DFT results

Compound; Symmetry; System; Functional; Result; experiment
Zr2ReRh; P4/mmm; -; HSE06; volume 17.6 Å³ per atom; -
AgCuAl4; P3m1; -; vdW-DF-C09; volume 15.6 Å³ per atom; -
NaTaOCl4; C2; -; MACE-MPA-0+D3(BJ) (machine-learned potential); "shear modulus (Hill average) 11.89 GPa; Young's modulus (Hill average) 30.69 GPa; Poisson's ratio (Hill average) 0.291"; -
Zr3Ga; Pm-3n; on the lattice of Ti3Ga; SG4; density of states within about 0.2 eV of the Fermi level 0.931 states/eV per atom; -
RbLiSnCl6; P312; +1.6% biaxial strain in the (0001) plane, other dimensions held; DD-r2SCANH; computed smallest direct gap 6.793 eV; -
CuV2O6; P-1; -; PBEsol; formation energy -1.96 eV per atom; -
NaLiZnS2; P3m1; -; HSE06; computed smallest direct gap 3.035 eV; NaLiZnS2 (alloy, P-3m1): band gap = 3.41 eV (UV-Vis transmission)
V2Pt2S6TeSe; Cm; -; MS1; magnetic moment 0.17 μB per atom; -
ordered In0.75Al0.25Sb; I-42m; -; r2SCAN+rVV10; computed smallest direct gap 0.577 eV; -
MgO; Fm-3m; -2% uniaxial strain along [001]; LAK; volume 9.2 Å³ per atom; unstrained MgO (Fm-3m): volume = 9.34 Å³/atom (diffraction)
GaB3N4; P-43m; -; mBEEF; "hole mass (harmonic mean over directions) 0.643 m_e; energy of mixing from BN and GaN in the F-43m structure 346.9 meV/atom"; -
SrMg2O3; Immm; -; r²SCAN; formation energy -2.96 eV per atom; -